Calculated properties

Calculations on CsRb2I3 in Immm with HSEsol yield a theoretical band gap of 4.8 eV. Calculations on LaO3W in Pnma with r2SCAN+U yield a theoretical minimum direct energy gap of 2.56 eV. Calculations on CuFeO3 in Imm2 with DFT-r2SCAN yield a formation energy per atom of -0.7 eV per atom. Calculations on Ba2CCrO5 in Pmc2_1 with r2SCAN+U+rVV10 yield a site magnetic moment (max.) of 2.96 Bohr magnetons, a saturation magnetic polarisation Js of 0.00 T and a ferromagnetic stabilization energy relative to the lowest competing magnetic order of -98 meV per magnetic atom. With r2SCAN+rVV10, we obtain for Cs2Hg3Te4 in P4_2/mcm (non-spin-polarized) a G of 9.3 GPa and a modulus of elasticity of 24.2 GPa. Calculations on Na2V4O11 in C2/m with r2SCAN+rVV10 yield a density ρ of 3.52 g/cm^3, a decomposition energy (negative if stable) of 10 meV per atom and a cohesive energy Ec of 5.66 eV per atom. With DFT-HSE06, we obtain for TlSe-type InS2Tl a formation energy per atom of -0.6 eV per atom. Calculations on CdTe in I4/mmm with DFT-PBE yield a formation energy per atom of -0.3 eV per atom. When CdTe (zincblende, F-43m) is measured, the formation enthalpy is -22.1 kcal/mol. Calculations on BiCaSr in I4/mmm with DFT-r2SCAN yield an atomic volume of 36 Å^3/atom. With r2SCAN+rVV10, we obtain for AuCl2CsI in I4/mmm an atomic volume of 34 Å^3/atom. With DFT-r2SCAN, we obtain for ReMn in Fd-3m a site magnetic moment (max.) of 3.36 Bohr magnetons, a saturation magnetic polarisation Js of 0.00 T, an absolute spin polarisation at the Fermi level of 0.0 % and a ferromagnetic stabilization energy relative to the lowest competing magnetic order of -182 meV per magnetic atom. With DFT-PBE, we obtain for FeN2Sr2 in I4/mmm a formation energy per atom of -0.5 eV per atom. Calculations on F6GeHg2 in C2/m with PBE0 yield a net spin moment of 0.0 μ_B/atom. Calculations on AsCsF6 in R-3 with GW (G₀W₀@r2SCAN) yield a theoretical band gap of 11.3 eV. Calculations on Al2Li3O12P3 in C2 with DFT-r2SCAN yield an atomic volume of 12 Å^3/atom. Calculations on Mg(H5O2)F3·4H2O in P-1 with r2SCAN+D3 yield a theoretical band gap of 6.3 eV. With DFT-r2SCAN, we obtain for CoCr5S8 in P-1 a net spin moment of 0.0 μ_B/atom. With r2SCAN+rVV10, we obtain for Mo3S3Tl in P6_3/m a formation energy per atom of -0.7 eV per atom. With DFT-r2SCAN, we obtain for Ge2LiMnNd in I-4m2 an atomic volume of 19 Å^3/atom. Calculations on Ba2HfO6Sn in I4/mmm with G₀W₀@r2SCAN, before the exciton yield a theoretical G₀W₀ quasiparticle gap (excitonic effects neglected) of 5.94 eV. Calculations on Hf2S3Se in P3m1 with DFT (LDA) yield a density ρ of 6.89 g/cm^3. Calculations on La2N6NbRe in P2_1 with r2SCAN+rVV10 yield a net spin moment of 0.0 μ_B/atom. Calculations on GePt2Sr in Cmcm with DFT-PBE yield a theoretical band gap of 0.0 eV. Calculations on IrO2Rb3 in P4_2/mnm with DFT-r2SCAN yield a formation energy per atom of -1.0 eV per atom. With DFT-HSE06, we obtain for AgBiOS in Pmn2_1 an atomic volume of 18 Å^3/atom. Calculations on CrK2O6Os in Fm-3m with DFT-r2SCAN yield a net spin moment of 0.2 μ_B/atom. With PET-MAD, harmonic (on a structure that the potential relaxed and DFT didn't), we obtain for Li3VO4 in Cmcm a wavenumber of the lowest-lying q = 0 optical phonon computed with an ML potential (negative for an unstable mode) of 98 cm-1, a highest Γ-point phonon frequency without LO-TO splitting (machine-learning potential) of 846 cm-1, a phonon ω_min over cell-doubling q (ML potential, < 0 if imaginary) of 89 cm-1, a frequency of the most unstable phonon mode with a machine-learned interatomic potential (negative, or 0 if all modes are stable) of 0 cm-1, a phonon ω_max (MLIP) of 917 cm-1 and an average vibrational frequency calculated with a machine-learned force field of 419 cm-1. When Li3VO4 (Pmn21) is measured, the highest zone-centre phonon is 884 cm⁻¹ (powder, infrared absorption). With DFT-HSE06, we obtain for Br3Cs2I3Sn in Fmm2 a theoretical minimum direct energy gap of 1.17 eV. When Br3Cs2I3Sn (cubic, Fm-3m) is measured, the band gap is 1.43 eV. Calculations on CaO3Pt in Cmcm with DFT-HSE06 yield a theoretical band gap of 3.2 eV. With DFT-r2SCAN, we obtain for PrRbTe4 in P4/nbm a density ρ of 5.41 g/cm^3. With DFT-r2SCAN, we obtain for Hf2Ge2TeSe in P4/nmm a formation energy per atom of -0.9 eV per atom. With DFT-r2SCAN, we obtain for LiO4RhSi in P4_122 a density ρ of 5.15 g/cm^3, a decomposition energy (negative if stable) of 68 meV per atom and a cohesive energy Ec of 5.37 eV per atom.